RPA@r²SCAN run on ordered PbSe₀.₅Te₀.₅ [P3m1] finished: E_form = -0.32 eV/atom
MACE-MPA-0+D3(BJ) (machine-learned potential) run on CH₃SiNO [Pnma], at 4 GPa (remark: without LO-TO splitting) finished: highest Γ-point phonon frequency = 2440 cm-1
r²SCAN run on KCdCrBr6 [P312], -1% biaxial strain in the (0001) plane finished: largest local spin magnetic moment μ_spin = 3.034 Bohr magnetons, E_strain = 0.855 meV atom⁻¹, ⟨σ_∥⟩ (tension positive) = -0.395 GPa
r²SCAN run on PbNbTiHf [P4mm] finished: Debye characteristic temperature from elastic data = 270.0 K
M11 run on Sr2TaNO3 [Immm], at 4 GPa finished: calculated bandgap energy = 7.05 eV
GGA-PBEsol run on Pd₈TaZr [Cmmm] finished: cell volume per atom = 15.4 A^3/atom
rev-vdW-DF2 run on CdLiBr₃ [C2/m] finished: average electron effective mass = 0.36 m_0
evGW0@r²SCAN run on Sr4MgZnSb4 [Cm] finished: calculated minimum direct energy gap = 1.508 eV
BEEF-vdW run on beta-cristobalite SiO2 [I-42d] finished: compression modulus = 29 GPa; vs experiment: SiO2 (amorphous, silica glass): bulk modulus 37 GPa
HSE run on SnGeO₃ [Cmcm] finished: cell volume per atom = 13.2 A^3/atom
WC run on beryllium monoxide (BeO) [P4₂/mnm] finished: optical absorption threshold at 10 per micron = 7.653 eV, reflectivity at 589 nm = 7.331 %, index of refraction n for 589 nm light = 1.743, extinction coefficient at 589 nm = 0.000, index of refraction n for 193 nm light = 1.946, extinction coefficient at 193 nm = 0.000; vs experiment: BeO (bromellite (wurtzite type), P63mc): refractive index 1.719 (at 589 nm)
HSE run on AuLuO₂ [R3̄m] finished: calculated bandgap energy = 3.62 eV
GGA-PBEsol run on CuAg₇ [R3̄m], -3% biaxial strain in the (0001) plane (remark: doubtful) finished: E_strain = 21.43 meV atom⁻¹
LDA run on CaIr2In2 [I4/mmm], started as Fmmm finished: electronic DOS in a window of about ±0.2 eV centered on the Fermi energy = 0.430 states/eV per atom
r²SCAN run on Ni₂CoNb₃Si₃ [P3m1], +1% biaxial strain in the (0001) plane finished: cell volume per atom = 15.1 A^3/atom
r²SCAN run on MoGe [Pnma] finished: cell volume per atom = 16.1 A^3/atom
r²SCAN run on YCuO3 [R-3c], +0.8% biaxial strain in the (0001) plane finished: relative change in the (0001) interplanar spacing = -0.743 %
LDA run on Ga2Al2NAs3 [P3m1] finished: calculated bandgap energy = 0.00 eV
HSE run on Zr₇HfN₈O₄ [Imm2] finished: calculated bandgap energy = 2.74 eV
PET-OMat-S (machine-learned potential) run on PtPdFe₂Te₈ [C2/m], +1% biaxial strain in the (001) plane finished: cell volume per atom = 24.8 A^3/atom
LDA run on Fe₃MnSi₄ [R3] (remark: doubtful: it includes the strain energy of another functional's geometry) finished: E_form = -0.66 eV/atom
HSE run on VCoSr₂O₆ [Fm3̄m] finished: calculated minimum direct energy gap = 2.633 eV
r²SCAN run on cobaltous sulfide (CoS) [P6₃/mmc] finished: electronic DOS in a window of about ±0.4 eV centered on the Fermi energy = 0.966 states/eV per atom
r²SCAN run on Ga4AlSb5 [Cm], +1.5% uniaxial strain along [0001] finished: E_strain = 1.963 meV atom⁻¹, tension-positive uniaxial stress = 1.483 GPa
GGA-PBEsol run on Mn₃Nb₂Zr [I4/mmm] finished: cell volume per atom = 14.3 A^3/atom
HSE06+D3 run on C20H28Br2O4 [P21/c], at 4 GPa finished: cell volume per atom = 7.9 A^3/atom; vs experiment: C20H28Br2O4 (P21/c) at ambient pressure: volume 9.72 Å³/atom (100 K, diffraction)
r²SCAN run on Sn₄Si₉C [Cm], +1.6% uniaxial strain along [001] finished: cell length a = 17.00 Å, length of lattice vector b = 3.900 Å, unit cell dimension c = 9.967 Å, density = 4.004 g/cm3, average nearest-neighbor distance = 2.311 Å, shortest C nearest-neighbour distance = 1.938 Å
GGA-PBEsol run on ZrPd3Ge2Si2 [Pm], on the lattice of ZrCo3Ge2Si2 finished: calculated bandgap energy = 0.00 eV
GGA-PBEsol run on Ir₆WTa [P6̄m2], -1% biaxial strain in the (0001) plane finished: electronic DOS in a window of about ±0.2 eV centered on the Fermi energy = 0.467 states/eV per atom, E_strain = 7.300 meV atom⁻¹, ⟨σ_∥⟩ (tension positive) = -7.868 GPa
GGA-PBEsol run on SnHf₃O₈ [P4̄m2] finished: E_form = -3.04 eV/atom
rMS-RPBEl run on MoZr₂Ge₂ [P4/mbm] finished: cell volume per atom = 17.8 A^3/atom
LDA run on RuBaSbO₆ [P312] finished: electronic DOS in a window of about ±0.2 eV centered on the Fermi energy = 0.404 states/eV per atom, spin polarisation of the electronic states near the Fermi level = 55.96 %, largest local spin magnetic moment μ_spin = 1.637 Bohr magnetons